With Boltzmann equation in r²SCAN, we obtain for orthorhombic GaGd3O [Pnma, orthorhombic] (temperature: 300) (remark: without scattering by electrons or spins; metallic, and in good metals electrons carry most of the heat; the lattice part leaves out scattering by electrons, so may be too high) a mean lattice thermal conductivity in r2SCAN at 300 K of 2.15 W/(m K), a lattice thermal conductivity in its worst direction at 300 K by the Boltzmann equation in r2SCAN of 1.97 W/(m K) and a ratio of the best direction's lattice thermal conductivity to the worst's at 300 K by the Boltzmann equation in r2SCAN of 1.25.
Calculations on rhombohedral Ga3Sc2Y9S21 [R3, rhombohedral] (temperature: 300) with Boltzmann equation in r²SCAN yield a mean lattice thermal conductivity in r2SCAN at 300 K of 1.59 W/(m K), a lattice thermal conductivity in its worst direction at 300 K by the Boltzmann equation in r2SCAN of 1.46 W/(m K), a ratio of the best direction's lattice thermal conductivity to the worst's at 300 K by the Boltzmann equation in r2SCAN of 1.28, a mean width of the phonons, as a share of their frequency, at 300 K by the Boltzmann equation in r2SCAN of 1.92 % and a share of the lattice thermal conductivity that is tunnelling between modes at 300 K by the Boltzmann equation in r2SCAN of 22.75 %.
Calculations on orthorhombic AlSc3N2 [Cmcm, orthorhombic] (temperature: 300) with Boltzmann equation in r²SCAN (remark: without scattering by electrons or spins; metallic, and in good metals electrons carry most of the heat; the lattice part leaves out scattering by electrons, so may be too high) yield a mean lattice thermal conductivity in r2SCAN at 300 K of 13.8 W/(m K), a lattice thermal conductivity in its worst direction at 300 K by the Boltzmann equation in r2SCAN of 7.91 W/(m K) and a ratio of the best direction's lattice thermal conductivity to the worst's at 300 K by the Boltzmann equation in r2SCAN of 2.22.
With Boltzmann equation in r²SCAN, we obtain for tetragonal Al2CuAgSe4 [I-4, tetragonal] (temperature: 300) a mean lattice thermal conductivity in r2SCAN at 300 K of 1.7 W/(m K), a lattice thermal conductivity in its worst direction at 300 K by the Boltzmann equation in r2SCAN of 1.59 W/(m K), a ratio of the best direction's lattice thermal conductivity to the worst's at 300 K by the Boltzmann equation in r2SCAN of 1.13, a mean width of the phonons, as a share of their frequency, at 300 K by the Boltzmann equation in r2SCAN of 2.90 % and a share of the lattice thermal conductivity that is tunnelling between modes at 300 K by the Boltzmann equation in r2SCAN of 6.41 %.
Calculations on cubic Sn7Co3 [Im-3m, cubic] (temperature: 300) with Boltzmann equation in r²SCAN (remark: without scattering by electrons; metallic, and in good metals electrons carry most of the heat; the lattice part leaves out scattering by electrons, so may be too high) yield a mean lattice thermal conductivity in r2SCAN at 300 K of 2.18 W/(m K), a lattice thermal conductivity in its worst direction at 300 K by the Boltzmann equation in r2SCAN of 2.18 W/(m K) and a ratio of the best direction's lattice thermal conductivity to the worst's at 300 K by the Boltzmann equation in r2SCAN of 1.00.
Calculations on orthorhombic Ga2SiO5 [Pnnm, orthorhombic] (temperature: 300) with Boltzmann equation in r²SCAN yield a mean lattice thermal conductivity in r2SCAN at 300 K of 5.39 W/(m K), a lattice thermal conductivity in its worst direction at 300 K by the Boltzmann equation in r2SCAN of 3.94 W/(m K), a ratio of the best direction's lattice thermal conductivity to the worst's at 300 K by the Boltzmann equation in r2SCAN of 1.57, a mean width of the phonons, as a share of their frequency, at 300 K by the Boltzmann equation in r2SCAN of 2.86 % and a share of the lattice thermal conductivity that is tunnelling between modes at 300 K by the Boltzmann equation in r2SCAN of 9.85 %.
Calculations on hexagonal Mg2Ge3O8 [P6_3mc, hexagonal] (temperature: 300) with Boltzmann equation in r²SCAN yield a mean lattice thermal conductivity in r2SCAN at 300 K of 13.49 W/(m K), a lattice thermal conductivity in its worst direction at 300 K by the Boltzmann equation in r2SCAN of 9.42 W/(m K), a ratio of the best direction's lattice thermal conductivity to the worst's at 300 K by the Boltzmann equation in r2SCAN of 1.65, a mean width of the phonons, as a share of their frequency, in r2SCAN at 300 K of 1.3 % and a share of the lattice thermal conductivity that is tunnelling between modes at 300 K by the Boltzmann equation in r2SCAN of 4.05 %.
Calculations on monoclinic Zn2Ge3O8 [C2/m, monoclinic] (temperature: 300) with Boltzmann equation in r²SCAN yield a mean lattice thermal conductivity in r2SCAN at 300 K of 14.0 W/(m K), a lattice thermal conductivity in its worst direction at 300 K by the Boltzmann equation in r2SCAN of 11.05 W/(m K), a ratio of the best direction's lattice thermal conductivity to the worst's at 300 K by the Boltzmann equation in r2SCAN of 1.54, a mean width of the phonons, as a share of their frequency, at 300 K by the Boltzmann equation in r2SCAN of 1.70 % and a share of the lattice thermal conductivity that is tunnelling between modes at 300 K by the Boltzmann equation in r2SCAN of 2.57 %.
With Boltzmann equation in r²SCAN, we obtain for monoclinic ZnSiAsP [Cc, monoclinic] (temperature: 300) a mean lattice thermal conductivity in r2SCAN at 300 K of 22.42 W/(m K), a lattice thermal conductivity in its worst direction at 300 K by the Boltzmann equation in r2SCAN of 20.96 W/(m K), a ratio of the best direction's lattice thermal conductivity to the worst's at 300 K by the Boltzmann equation in r2SCAN of 1.16, a mean width of the phonons, as a share of their frequency, in r2SCAN at 300 K of 0.7 % and a share of the lattice thermal conductivity that is tunnelling between modes at 300 K by the Boltzmann equation in r2SCAN of 0.29 %.
Calculations on orthorhombic InCdPS [Pmn2_1, orthorhombic] (temperature: 300) with Boltzmann equation in r²SCAN yield a mean lattice thermal conductivity in r2SCAN at 300 K of 14.57 W/(m K), a lattice thermal conductivity in its worst direction at 300 K by the Boltzmann equation in r2SCAN of 12.94 W/(m K), a ratio of the best direction's lattice thermal conductivity to the worst's at 300 K by the Boltzmann equation in r2SCAN of 1.27, a mean width of the phonons, as a share of their frequency, at 300 K by the Boltzmann equation in r2SCAN of 0.57 % and a share of the lattice thermal conductivity that is tunnelling between modes at 300 K by the Boltzmann equation in r2SCAN of 0.39 %.
Calculations on ZrMoN2 [P63/mmc] (temperature: 300) with Boltzmann equation in r²SCAN (remark: without scattering by electrons; metallic, and in good metals electrons carry most of the heat; the lattice part leaves out scattering by electrons, so may be too high) yield a mean lattice thermal conductivity in r2SCAN at 300 K of 23.88 W/(m K), a lattice thermal conductivity in its worst direction at 300 K by the Boltzmann equation in r2SCAN of 11.39 W/(m K) and a ratio of the best direction's lattice thermal conductivity to the worst's at 300 K by the Boltzmann equation in r2SCAN of 2.64.
Calculations on orthorhombic InLuO3 [Ibca, orthorhombic] (temperature: 300) with Boltzmann equation in r²SCAN yield a mean lattice thermal conductivity in r2SCAN at 300 K of 10.39 W/(m K), a lattice thermal conductivity in its worst direction at 300 K by the Boltzmann equation in r2SCAN of 9.74 W/(m K), a ratio of the best direction's lattice thermal conductivity to the worst's at 300 K by the Boltzmann equation in r2SCAN of 1.13, a mean width of the phonons, as a share of their frequency, at 300 K by the Boltzmann equation in r2SCAN of 1.74 % and a share of the lattice thermal conductivity that is tunnelling between modes at 300 K by the Boltzmann equation in r2SCAN of 6.23 %.
With Boltzmann equation in r²SCAN, we obtain for MgSn2O5 [Cc] (temperature: 300) a mean lattice thermal conductivity in r2SCAN at 300 K of 9.57 W/(m K), a lattice thermal conductivity in its worst direction at 300 K by the Boltzmann equation in r2SCAN of 8.61 W/(m K), a ratio of the best direction's lattice thermal conductivity to the worst's at 300 K by the Boltzmann equation in r2SCAN of 1.23, a mean width of the phonons, as a share of their frequency, in r2SCAN at 300 K of 1.4 % and a share of the lattice thermal conductivity that is tunnelling between modes at 300 K by the Boltzmann equation in r2SCAN of 3.69 %.
In the lab, AgGaTe2 (I-42d) shows a thermal conductivity of 1.7 W/(m K) (polycrystal, 300 K). With Boltzmann equation in r²SCAN, we obtain for AgGaTe2 [I-42d] (temperature: 300) a mean lattice thermal conductivity in r2SCAN at 300 K of 1.72 W/(m K), a lattice thermal conductivity in its worst direction at 300 K by the Boltzmann equation in r2SCAN of 1.72 W/(m K), a ratio of the best direction's lattice thermal conductivity to the worst's at 300 K by the Boltzmann equation in r2SCAN of 1.00, a mean width of the phonons, as a share of their frequency, at 300 K by the Boltzmann equation in r2SCAN of 3.10 % and a share of the lattice thermal conductivity that is tunnelling between modes at 300 K by the Boltzmann equation in r2SCAN of 4.93 %.
Calculations on orthorhombic LaGeH [Pnma, orthorhombic] (temperature: 300) with Boltzmann equation in r²SCAN (remark: without scattering by electrons; metallic, and in good metals electrons carry most of the heat; the lattice part leaves out scattering by electrons, so may be too high) yield a mean lattice thermal conductivity in r2SCAN at 300 K of 7.89 W/(m K), a lattice thermal conductivity in its worst direction at 300 K by the Boltzmann equation in r2SCAN of 4.82 W/(m K) and a ratio of the best direction's lattice thermal conductivity to the worst's at 300 K by the Boltzmann equation in r2SCAN of 2.42.
Calculations on monoclinic SnZn2SiN4 [Pc, monoclinic] (temperature: 300) with Boltzmann equation in r²SCAN yield a mean lattice thermal conductivity in r2SCAN at 300 K of 36.03 W/(m K), a lattice thermal conductivity in its worst direction at 300 K by the Boltzmann equation in r2SCAN of 33.50 W/(m K), a ratio of the best direction's lattice thermal conductivity to the worst's at 300 K by the Boltzmann equation in r2SCAN of 1.16, a mean width of the phonons, as a share of their frequency, at 300 K by the Boltzmann equation in r2SCAN of 0.79 % and a share of the lattice thermal conductivity that is tunnelling between modes at 300 K by the Boltzmann equation in r2SCAN of 0.38 %.